Crystal, Space group, System, experiment, Method, Remark, Magnetic moment per atom [μB/atom]
TiMoCo3Al3, "R-3m, rhombohedral", -, -, r2SCAN, -, 0.58
TiMo2CrB4, Amm2, "+2% biaxial strain in the (100) plane, other dimensions held", -, PBEsol, -, 0.10
Fe2CoNi2, "I4mm, tetragonal", -, -, rSCAN, -, 1.74
Cs2MoHgF6, "Fm-3m, cubic", -, -, PBE, -, 0.20
L10 MnPd, -, applied [100]–[001] shear of +5.4%, -, LAK, -, 0.00
H12CuSnN2O6, "P-1, triclinic", -, -, PBEsol+D3, -, 0.05
scacchite (MnCl2), -, lattice fixed to that of CdCl2, -, r2SCAN, -, 1.67
Cu2ReBr6, -, sheet, -, r2SCAN, -, 0.33
LaSc2RuO6, "R3, rhombohedral", applied [0001]–[1-100] shear of +6.75%, -, PBEsol, -, 0.10
Co4HfZrNi4, "Cmmm, orthorhombic", -, -, PBE, -, 0.60
OsCo, "Pm-3m, cubic", lattice fixed to that of FeCo, -, LDA, -, 0.47
Co4InTl, "P-6m2, hexagonal", -, -, PBE, -, 0.71
Mn6NaZnN2, "P4/mmm, tetragonal", -, -, LDA, -, 0.86
Cs2Sc2Co2O7, "C2/m, monoclinic", -, -, r2SCAN, -, 0.00
PdNi, "P-6m2, hexagonal", -, -, AM05, -, 0.55
TaCo2As12, C2/c, -, -, PBE, -, 0.00
AuFeV2O7, "C2, monoclinic", -, -, r2SCAN, -, 0.46
Mn2Ni4InSb, "R-3m, rhombohedral", -, -, PBE, -, 1.04
Fe2SSe, "P2_1/m, monoclinic", -, -, r2SCAN, -, 0.01
PdNiAg2, "Pmmm, orthorhombic", spins antiparallel between neighbouring (100) planes, -, PBE, -, 0.00
MnNiP2S6, "C2, monoclinic", under biaxial strain of +2.4% in the (001) plane, -, vdW-DF-C09, -, 0.30
Hf2VSe6, -, two-dimensional crystal, -, BLYP, -, 0.13
fcc Er, -, -, "Er (hcp): saturation moment per atom = 9.1 μB (0 K, easy axis 30 degrees from c)", LDA (VWN), not the ground state, 2.24
calcium-ferrite-type CaCo2O4, -, -, -, PBE+U, -, 0.00
Cr2S3O9, P63/m, -, -, PBE+U, -, 0.00
CaCoNiBi2, "I-4m2, tetragonal", -, -, PBEsol, -, 0.19
HfCoSi, "F-43m, cubic", -, -, r²SCAN+rVV10, -, 0.33
rhombohedral La2MnCoO6, -, -, "La2MnCoO6 (P21/c): saturation moment per atom = 0.568 μB (powder, 5 K, vibrating-sample magnetometry at 5 T)", PBE, -, 0.60
Ba2FeIn2O6, "C2/m, monoclinic", -, -, r2SCAN, -, 0.36
BaFe2Al2O7, "C2/c, monoclinic", -, -, r2SCAN, -, 0.00
ZnCuO2, "P4/mmm, tetragonal", lattice fixed to that of ZnCdO2, -, PBEsol, -, 0.00
Cr2Fe6P3, "Pmmn, orthorhombic", -, -, PBE, -, 0.39